Q: What does rev-vdW-DF2 give for PbSiCSn (P3m1)?
A: The density of states within about 0.2 eV of the Fermi level is 0.457 states/eV per atom.

Task: estimate the DFT (PBE) result for K2HgSiSe4 (I-4).
Answer: mean electron mass 0.31 electron masses

Task: estimate the DFT (r2SCAN) result for PtNiSi2 (Pmn21) (+1.5% [010] uniaxial strain).
Answer: density of states within about 0.2 eV of the Fermi level 0.259 states/eV per atom

Q: What does GW (G₀W₀@PBE) give for α-quartz BeF2 (P3121)?
A: The calculated smallest direct gap is 13.01 eV.

Task: estimate the DFT (PBEsol) result for Sc3YB2N6 (Cm) (under biaxial strain of -3% in the (100) plane).
Answer: longest distance from B to its first shell of neighbours 1.355 Å and strain normal to the (100) plane 2.091 %

Task: estimate the PBE+D3(BJ) result for Bi5SbTe6 (P3m1).
Answer: energy of formation -0.19 eV per atom

Task: estimate the DFT (PBE) result for K5AuCO (R3m).
Answer: density 2.510 g/cm³, mean distance to the nearest neighbour 2.680 Å, lattice constant a 5.128 Å and mean distance from the O site to its first shell of neighbours 2.120 Å

Q: What does PBE+U give for Li5VP2O9 (I4/mcm)?
A: The net moment is 0.12 μB per atom.

Task: estimate the MACE-MPA-0 (machine-learned potential) result for Pb2HfTiO6 (P4/mmm) (remark: without LO-TO splitting).
Answer: top optical phonon 753 cm⁻¹

Q: What does PBE+U give for LiPtCoF6 (Cc)?
A: The lattice constant a is 5.153 Å, the lattice constant b is 9.106 Å, the lattice constant c is 9.137 Å and the β of the conventional cell is 92.30 °.

Task: estimate the PBE+D3 result for cubic Li3Sb.
Answer: calculated band gap 0.71 eV
Experiment gives it a band gap of 1.25 eV (β).

Task: estimate the DFT (LDA) result for Y2CoZn4Pb4 (Pmm2) (+2% biaxial strain in (010), no Poisson relaxation).
Answer: density of states within about 0.4 eV of the Fermi level 0.526 states/eV per atom

Q: What does r2SCAN+rVV10 give for PbSrNb2O6 (P4/mmm) (under biaxial strain of +2.4% in the (001) plane)?
A: The density of states within about 0.2 eV of the Fermi level is 0.315 states/eV per atom.

Q: What does GFN1-xTB (tight binding) give for SiGe (P-6m2) (-0.8% [11-20] uniaxial strain) (remark: without LO-TO splitting)?
A: The top optical phonon is 441 cm⁻¹.
Experimentally, Si0.5Ge0.5 (diamond-type random alloy, Fd-3m) has a highest zone-centre phonon of 490 cm⁻¹ (film, 300 K, Raman scattering).

Q: What does DFT (PBEsol) give for half-Heusler HfNiSn (F-43m)?
A: The lattice constant a is 6.034 Å, the density is 10.76 g/cm³ and the mean distance to the nearest neighbour is 2.613 Å.
In experiments on it, a = 6.08 Å (half-Heusler, synchrotron powder XRD) and the density is 10.5 g/cm³ (AgAsMg type, powder, X-ray density).

Q: What does DFT (PBE) give for TiSiC2 (P63mc)?
A: The hole mass (harmonic mean over directions) is 1.716 m_e.

Task: estimate the DFT (PBE) result for Ge9Si (R3m).
Answer: bulk modulus 60 GPa

Q: What does DFT (PBE) give for InGaN2 (Pna21)?
A: The energy relative to the P-6m2 structure is -294.7 meV/atom.

Q: What does DFT (PBEsol) give for Zn7S5Se2 (R3m)?
A: The mean electron mass is 0.14 electron masses.

Task: estimate the r2SCAN+SOC result for double perovskite Ba2CaTeO6 (at p = 6 GPa).
Answer: calculated band gap 4.60 eV

Task: estimate the DFT (PBE) result for GeSb2SeTe3 (R3m) (+1.6% biaxial strain in the (0001) plane, other dimensions held).
Answer: calculated band gap 0.00 eV

Task: estimate the MACE-MPA-0 (machine-learned potential) result for rock-salt NbC (Fm-3m) (-1.5% biaxial strain in the (111) plane).
Answer: volume 11.2 Å³ per atom
When unstrained NbC (Fm-3m) is measured, the volume is 11.16 Å³/atom (diffraction).

Task: estimate the r2SCAN+D3(BJ) result for 6H-ZnS (P63mc) (started as P63mc (form 2)).
Answer: energy of formation -1.03 eV per atom
In the lab, ZnS (F-43m) shows a formation enthalpy of -206.1 kJ/mol.

Task: estimate the r2SCAN+D3(BJ) result for Pt2SSe3 (P21/m).
Answer: volume 20.5 Å³ per atom